Simulation summary

rock-salt BaTe (space group No. 225) was studied in PBE0@PBE, where its calculated band gap equals 2.85 eV.

hexagonal ZnS (+3% equibiaxial strain in (0001)) was studied in PET-OMat-S (machine-learned potential), where its volume equals 21.1 Å³/atom. Measurements on unstrained ZnS (P63mc) find a volume of 19.81 Å³/atom (diffraction).

CdNi$_{3}$N (space group No. 221) (+3% equibiaxial strain in (001)) was studied in r2SCAN, where its resistivity times mean free path, ρλ (along c) equals 12.10 10⁻¹⁶ Ω m².

Within EAM (force field), Al$_{6}$TiTa (space group No. 65) is found to have a bulk modulus of 96 GPa.